First-principles data

When tetragonal LiNi₂F₆ [P4₂nm, #102] is calculated with PBE+U, the lattice constant a is 4.640 Å and the lattice constant c is 9.104 Å.

We ran GGA-PBEsol on ScCu2PS2 [I4/mmm] (-1% uniaxial strain along [100]) (remark: doubtful) and found that its mean transverse strain is 0.297 %.

We ran MACE-MPA-0 (machine-learned potential) on tetragonal TaVO₅ [I4mm, #107] and found that its volume is 17.6 Å³/atom. Measurements on TaVO5 (Pnma) find a volume of 16.19 Å³/atom (diffraction).

We ran PBE+D3 on 8H-silicon carbide (initial space group P63mc, form 1) and found that its calculated band gap is 1.96 eV. When SiC (P63mc) is measured, the band gap is 2.86 eV (8H, indirect, exciton gap).